Computed values

PET-MAD, harmonic, on a structure that the potential relaxed and DFT didn't predicts that c-O2Zr (remark: without LO-TO splitting) has a highest optical phonon frequency at Γ of 577 cm^-1. In the lab, O2Zr (monoclinic, P21/c) shows a highest zone-centre phonon of 753 cm⁻¹ (powder, Raman spectroscopy).
HSE06 hybrid DFT predicts that Ti2AlC MAX phase in P63/mmc (remark: without LO-TO splitting) has a highest optical phonon frequency at Γ of 670 cm^-1.
PBE+D3 gives zircon-type NdO4V (remark: without LO-TO splitting) a highest optical phonon frequency at Γ of 876 cm^-1. In experiments on NdO4V (I41/amd), the highest zone-centre phonon is 871 cm⁻¹ (Raman).
PBEsol, harmonic, on the crystal relaxed again in that gives Ru2Si2U in I4/mmm, tetragonal (remark: without LO-TO splitting) a highest optical phonon frequency at Γ of 467 cm^-1. Experiment gives it a highest zone-centre phonon of 434 cm⁻¹ (body-centred tetragonal, single crystal, 300 K, Raman scattering).
r2SCAN meta-GGA gives Nb3Br8 in R-3m (remark: without LO-TO splitting) a highest optical phonon frequency at Γ of 303 cm^-1. Experiment gives it a highest zone-centre phonon of 310 cm⁻¹ (300 K, polarized Raman scattering).
DFT-LDA gives bismoclite (BiClO) (remark: without LO-TO splitting) a highest optical phonon frequency at Γ of 477 cm^-1.
PBE+U gives spinel Cr2O4Zn (remark: without LO-TO splitting) a highest optical phonon frequency at Γ of 643 cm^-1. As measured, Cr2O4Zn (Fd-3m) has a highest zone-centre phonon of 692 cm⁻¹ (cubic spinel, single crystal, Raman scattering).
HSE06+D3 gives fluorite-type BaF2 (remark: without LO-TO splitting) a highest optical phonon frequency at Γ of 248 cm^-1. Experimentally, BaF2 (Fm-3m) has a highest zone-centre phonon of 240.9 cm⁻¹ (fluorite, single crystal, 300 K, Raman spectroscopy).
r²SCAN, harmonic predicts that pyrochlore O7Ti2Y2 in Fd-3m, cubic (remark: without LO-TO splitting) has a highest optical phonon frequency at Γ of 785 cm^-1.
PET-OMAD, harmonic, on a structure that the potential relaxed and DFT didn't gives chalcopyrite-type GeP2Zn (remark: without LO-TO splitting) a highest optical phonon frequency at Γ of 385 cm^-1. Experiment gives it a highest zone-centre phonon of 399 cm⁻¹ (optical phonon spectroscopy).
OFR2 predicts that 312 MAX phase C2GeTi3 (remark: without LO-TO splitting) has a highest optical phonon frequency at Γ of 672 cm^-1. In experiments on C2GeTi3 (P63/mmc), the highest zone-centre phonon is 664 cm⁻¹ (highest Raman-active mode, A1g, Raman spectroscopy).
LAK gives CrO6Sc3 in R-3, rhombohedral (remark: without LO-TO splitting) a highest optical phonon frequency at Γ of 694 cm^-1.
rVV10 gives GaP (remark: without LO-TO splitting) a highest optical phonon frequency at Γ of 341 cm^-1. Experimentally, it has a highest zone-centre phonon of 367.3 cm⁻¹ (zinc blende, 300 K, Raman scattering).
AM05 gives Te2W in Pmn2_1, orthorhombic (remark: it relaxed far from the starting structure; without LO-TO splitting) a highest optical phonon frequency at Γ of 245 cm^-1.
GGA-PBEsol gives spinel Cr2S4Zn (remark: without LO-TO splitting) a highest optical phonon frequency at Γ of 389 cm^-1.
revPBE predicts that bismuthinite (Bi2S3) (remark: it relaxed far from the starting structure; without LO-TO splitting) has a highest optical phonon frequency at Γ of 295 cm^-1.
r²SCANh gives AlAs (remark: without LO-TO splitting) a highest optical phonon frequency at Γ of 361 cm^-1. Experiment gives AlAs (F-43m) a highest zone-centre phonon of 363 cm⁻¹ (zinc blende, Raman).
GGA-PBEsol gives alpha-KLuO8W2 (remark: without LO-TO splitting) a highest optical phonon frequency at Γ of 921 cm^-1.
AM05 gives stibnite Sb2S3 in Pnma (remark: without LO-TO splitting) a highest optical phonon frequency at Γ of 332 cm^-1.
r2SCAN meta-GGA gives wulfenite (MoO4Pb) in I4_1/a, tetragonal (remark: without LO-TO splitting) a highest optical phonon frequency at Γ of 884 cm^-1. Experimentally, it has a highest zone-centre phonon of 866 cm⁻¹ (powder, Raman).
DFT-LDA predicts that cubic perovskite O3SrTi (remark: without LO-TO splitting) has a highest optical phonon frequency at Γ of 556 cm^-1. When it is measured, the highest zone-centre phonon is 546 cm⁻¹ (cubic perovskite, earlier experimental reports).
r2SCAN meta-GGA predicts that F6Rb2Zr in P-3m1, trigonal (remark: without LO-TO splitting) has a highest optical phonon frequency at Γ of 577 cm^-1.
optB86b-vdW predicts that AgBiBr6Cs2 double perovskite (remark: without LO-TO splitting) has a highest optical phonon frequency at Γ of 175 cm^-1. In the lab, it shows a highest zone-centre phonon of 175 cm⁻¹ (single crystal, Raman spectroscopy at 532 nm).
r²SCAN+D3 gives anosovite-type N5Ta3 (remark: without LO-TO splitting) a highest optical phonon frequency at Γ of 906 cm^-1. In experiments on N5Ta3 (orthorhombic N5Ta3, Cmcm), the highest zone-centre phonon is 910 cm⁻¹ (film, 300 K, Raman spectroscopy).
MS2 gives chalcostibite CuS2Sb (remark: without LO-TO splitting) a highest optical phonon frequency at Γ of 338 cm^-1. Experiment gives CuS2Sb (orthorhombic chalcostibite, Pnma) a highest zone-centre phonon of 332 cm⁻¹ (film, Raman spectroscopy).
revPBE+D3 predicts that NaCl-type BrNa (remark: without LO-TO splitting) has a highest optical phonon frequency at Γ of 151 cm^-1. In the lab, BrNa (Fm-3m) shows a highest zone-centre phonon of 135 cm⁻¹ (film, far-infrared transmission).
r²SCAN0 gives Ge (remark: without LO-TO splitting) a highest optical phonon frequency at Γ of 312 cm^-1. Experimentally, it has a highest zone-centre phonon of 300.5 cm⁻¹ (diamond cubic, 300 K, micro-Raman spectroscopy).
RPBE predicts that ilmenite NiO3Ti in R-3, rhombohedral (remark: without LO-TO splitting) has a highest optical phonon frequency at Γ of 638 cm^-1. Measurements on it find a highest zone-centre phonon of 705 cm⁻¹ (powder, Raman spectroscopy).
revPBE+D3 gives GdFeO3-type O3TiY (remark: without LO-TO splitting) a highest optical phonon frequency at Γ of 536 cm^-1. Experimentally, O3TiY (Pnma) has a highest zone-centre phonon of 650 cm⁻¹ (single crystal, 80 K, polarized Raman scattering).
RPBE predicts that rocksalt CaSe (remark: without LO-TO splitting) has a highest optical phonon frequency at Γ of 156 cm^-1. Experimentally, it has a highest zone-centre phonon of 168 cm⁻¹ (single crystal, infrared reflection).
optB88-vdW predicts that NiO in Fm-3m (remark: without LO-TO splitting) has a highest optical phonon frequency at Γ of 350 cm^-1. As measured, it has a highest zone-centre phonon of 399 cm⁻¹ (at room temperature, by infrared reflectivity, on a single crystal).
BLYP gives S3Ti in P2_1/m, monoclinic (remark: it relaxed far from the starting structure; without LO-TO splitting) a highest optical phonon frequency at Γ of 530 cm^-1. In experiments on it, the highest zone-centre phonon is 556 cm⁻¹ (monoclinic, 300 K, Raman spectroscopy).